Calculated properties

DFT (LDA) predicts that ScAg2Ga (Fm-3m) has a stiffness matrix element C44 of 57.15 GPa and a ν (Hill average) of 0.409. PET-OMAD-S (machine-learned potential) predicts that rhombohedral elemental bismuth has a stiffness matrix element C44 of 16.78 GPa, a ν (Hill average) of 0.316, an aggregate compressional wave velocity V_P of 2.300 km/s, a transverse acoustic velocity v_T in polycrystalline form of 1.193 km/s and a Θ_D (elastic) of 122.2 K. As measured, Bi (R-3m) has a C44 of 11.3 GPa (single crystal, 293 K, ultrasonic), a Poisson's ratio of 0.33 (isotropic), a longitudinal speed of sound of 2200 m/s (polycrystal), a transverse speed of sound of 1140 m/s (α-As type) and a Debye temperature of 119 K (0 K). PET-OMAD-S (machine-learned potential) gives HfV2NbN4 (P-6m2) a stiffness matrix element C44 of 134.4 GPa, a ν (Hill average) of 0.274, an aggregate compressional wave velocity V_P of 7.346 km/s, a transverse acoustic velocity v_T in polycrystalline form of 4.099 km/s and a Θ_D (elastic) of 638.8 K. PET-OMAD-S (machine-learned potential) predicts that NbAs (I41md) has a stiffness matrix element C44 of 75.82 GPa, a ν (Hill average) of 0.291, an aggregate compressional wave velocity V_P of 5.612 km/s, a transverse acoustic velocity v_T in polycrystalline form of 3.045 km/s and a Θ_D (elastic) of 391.9 K. When it is measured, the Debye temperature is 450 K (Weyl semimetal phase, single crystal, calorimetric, thermal relaxation calorimetry). PET-OMAD-S (machine-learned potential) gives CdMgSe2 (P3m1) a stiffness matrix element C44 of 11.09 GPa, a ν (Hill average) of 0.377, an aggregate compressional wave velocity V_P of 3.779 km/s, a transverse acoustic velocity v_T in polycrystalline form of 1.679 km/s and a Θ_D (elastic) of 187.6 K. DFT-PBE predicts that CsCl-type CaPd has a stiffness matrix element C44 of 26.42 GPa, an intraband plasma frequency ω_p (isotropic average) of 4.679 eV, a ρ × λ (directional average) of 16.83 10⁻¹⁶ Ω m², a ν (Hill average) of 0.333, an aggregate compressional wave velocity V_P of 3.894 km/s and a transverse acoustic velocity v_T in polycrystalline form of 1.949 km/s. PET-OMAD-S (machine-learned potential) gives Ga2PBi (I-42d) a stiffness matrix element C44 of 40.14 GPa, a ν (Hill average) of 0.273, an aggregate compressional wave velocity V_P of 3.865 km/s, a transverse acoustic velocity v_T in polycrystalline form of 2.161 km/s and a Θ_D (elastic) of 245.1 K. DFT-PBEsol gives rutile magnesium difluoride (P42/mnm) a stiffness matrix element C44 of 53.01 GPa, a ν (Hill average) of 0.282, an aggregate compressional wave velocity V_P of 7.337 km/s, a transverse acoustic velocity v_T in polycrystalline form of 4.043 km/s and a Θ_D (elastic) of 605.1 K. As measured, it has a C44 of 55.2 GPa (single crystal, 298 K, ultrasonic pulse), a Poisson's ratio of 0.27 (polycrystal, hot pressed), a longitudinal speed of sound of 7.41 km/s (rutile, polycrystal, 298 K, ultrasonic pulse), a transverse speed of sound of 4.14 km/s (rutile, polycrystal) and a Debye temperature of 626 K (single crystal, 173 K, from elastic constants).